DFT results

PBEsol run on NbZr3N4 (P4/mmm) finished: mass density = 7.650 g/cm^3, average nearest-neighbor distance ⟨dNN⟩ = 2.232 angstrom, cell length a = 3.186 angstrom, c-axis lattice parameter = 9.037 angstrom, ⟨d⟩ from the Nb site to its 6 NNs = 2.250 angstrom
PBEsol run on beta-ZnNi (#221) finished: mass density = 8.978 g/cm^3, average nearest-neighbor distance ⟨dNN⟩ = 2.461 angstrom, cell length a = 2.842 angstrom, ⟨d⟩ from the Zn site to its 8 NNs = 2.461 angstrom; vs lab value: a = 2.908 Å (β, B2)
PBEsol run on ZrNb3N4 (#187) finished: mass density = 8.241 g/cm^3, average nearest-neighbor distance ⟨dNN⟩ = 2.196 angstrom, cell length a = 2.999 angstrom, c-axis lattice parameter = 11.02 angstrom, ⟨d⟩ from the Nb site to its 6 NNs = 2.198 angstrom
PBEsol run on YPd2Si2 (I4/mmm) finished: mass density = 7.151 g/cm^3, average nearest-neighbor distance ⟨dNN⟩ = 2.525 angstrom, cell length a = 4.094 angstrom, c-axis lattice parameter = 9.916 angstrom, ⟨d⟩ from the Pd site to its 4 NNs = 2.436 angstrom; vs lab value: a = 4.128, c = 9.857 Å (powder, X-ray diffraction)
PBEsol run on zinc-blende aluminum phosphide (#216), +3% biaxial strain in the (001) plane finished: mass density = 2.292 g/cm^3, average nearest-neighbor distance ⟨dNN⟩ = 2.391 angstrom, shortest bond length from P to its first coordination sphere = 2.391 angstrom, longest P–X distance (X = first-shell neighbor) = 2.391 angstrom, strain perpendicular to the (001) plane = -3.230 %; vs lab value: unstrained AlP (cubic, F-43m): density = 2.4 g/cm³ (300 K)
PBEsol run on Mo2NbW (#10) finished: mass density = 12.25 g/cm^3, average nearest-neighbor distance ⟨dNN⟩ = 2.733 angstrom, cell length a = 2.742 angstrom, lattice parameter b = 4.462 angstrom, c-axis lattice parameter = 5.269 angstrom, angle between the a and c axes of the conventional cell = 99.68 °
PBEsol run on tungsten mononitride (#194) finished: mass density = 16.29 g/cm^3, average nearest-neighbor distance ⟨dNN⟩ = 2.177 angstrom, cell length a = 2.878 angstrom, c-axis lattice parameter = 5.624 angstrom, ⟨d⟩ from the W site to its 6 NNs = 2.177 angstrom; vs lab value: WN (hexagonal, P-6m2): density = 15940 kg/m³
PBEsol run on TiVC (#160) finished: mass density = 5.237 g/cm^3, average nearest-neighbor distance ⟨dNN⟩ = 2.029 angstrom, cell length a = 2.982 angstrom, c-axis lattice parameter = 13.69 angstrom, ⟨d⟩ from the V site to its 3 NNs = 1.997 angstrom
PBEsol run on potassium telluride (#225) finished: mass density = 2.602 g/cm^3, average nearest-neighbor distance ⟨dNN⟩ = 3.494 angstrom, cell length a = 8.069 angstrom, ⟨d⟩ from the Te site to its 8 NNs = 3.494 angstrom; vs lab value: density = 2.51 g/cm³ (fluorite, X-ray), a = 8.17 Å (cF12)
r2SCAN run on TiNbTaAl5 (P4/mmm) finished: mass density = 5.873 g/cm^3, average nearest-neighbor distance ⟨dNN⟩ = 2.789 angstrom, cell length a = 3.944 angstrom, c-axis lattice parameter = 8.301 angstrom, ⟨d⟩ from the Ta site to its 12 NNs = 2.845 angstrom
PBEsol run on L12 ZrAl3 (Pm-3m) finished: mass density = 4.238 g/cm^3, average nearest-neighbor distance ⟨dNN⟩ = 2.878 angstrom, cell length a = 4.071 angstrom, ⟨d⟩ from the Zr site to its 12 NNs = 2.878 angstrom; vs lab value: a = 4.073 Å (L1_2); ZrAl3 (tetragonal, I4/mmm): density = 4.1 g/cm³
PBEsol run on RbN2 (#139) finished: mass density = 3.007 g/cm^3, average nearest-neighbor distance ⟨dNN⟩ = 1.722 angstrom, cell length a = 4.284 angstrom, c-axis lattice parameter = 6.829 angstrom, N-site bond distance averaged over the first neighbor shell = 1.167 angstrom
PBEsol run on KRb3Cl4 (#221) finished: mass density = 2.668 g/cm^3, average nearest-neighbor distance ⟨dNN⟩ = 3.240 angstrom, cell length a = 6.481 angstrom, average distance d_avg from K to the 6 nearest atoms = 3.240 angstrom, average distance d_avg from Rb to the 6 nearest atoms = 3.240 angstrom
PBEsol run on TiMg3B8 (#191) finished: mass density = 3.145 g/cm^3, average nearest-neighbor distance ⟨dNN⟩ = 1.989 angstrom, cell length a = 6.110 angstrom, c-axis lattice parameter = 3.385 angstrom, average distance d_avg from Mg to the 12 nearest atoms = 2.446 angstrom, average distance d_avg from Ti to the 12 nearest atoms = 2.441 angstrom
PBEsol run on cubic barium fluoride (#225) finished: mass density = 5.053 g/cm^3; vs lab value: density = 4.89 g/cm³ (printed as specific gravity)
PBEsol run on B1 lanthanum arsenide finished: mass density = 6.225 g/cm^3, average nearest-neighbor distance ⟨dNN⟩ = 3.055 angstrom, cell length a = 6.110 angstrom, ⟨d⟩ from the As site to its 6 NNs = 3.055 angstrom; vs lab value: a = 6.14 Å (rock salt)